Calculated properties

| formula | space group | system | lab value | theory | remark | result |
|---|---|---|---|---|---|---|
| tetragonal CsPbBr3 | I4/mcm | - | - | DFT (PBE) | - | formation energy per atom -1.42 eV/atom |
| monoclinic LiBiCl4 | C2/m | - | - | DFT (PBE) | doubtful | direction-averaged hole mass mh (harmonic mean) 1.586 m0 |
| orthorhombic TaVWN3 | Amm2 | -1.2% uniaxial strain parallel to [001] | - | DFT (PBEsol) | - | electronic density of states near the Fermi level (within about 0.2 eV) 0.395 states/eV per atom; strain-induced change in total energy 2.618 meV per atom; uniaxial stress σ (positive in tension) -7.223 GPa |
| tetragonal HfZrGe2O8 | I-4 | - | - | DFT (PBE) | - | atomic volume 10.7 Å³/atom |
| MnHfO3 | R3c | +1.5% biaxial strain in the (0001) plane, other dimensions held | - | DFT (PBE) | - | magnetic moment per atom 0.00 Bohr magnetons per atom |
| WSeTe | P3m1 | -3.6% biaxial strain in the (0001) plane | - | HSE06@PBE | - | calculated smallest direct gap 1.159 eV |
| hexagonal Fe3TlTe3 | P6_3/m | - | volume = 22.84 Å³/atom (diffraction) | PET-OMat-S (machine-learned potential) | - | atomic volume 24.2 Å³/atom |
| monoclinic Sc5InN6 | C2/m | +1% (100) biaxial strain | - | DFT (PBEsol) | - | calculated electronic band gap 0.44 eV |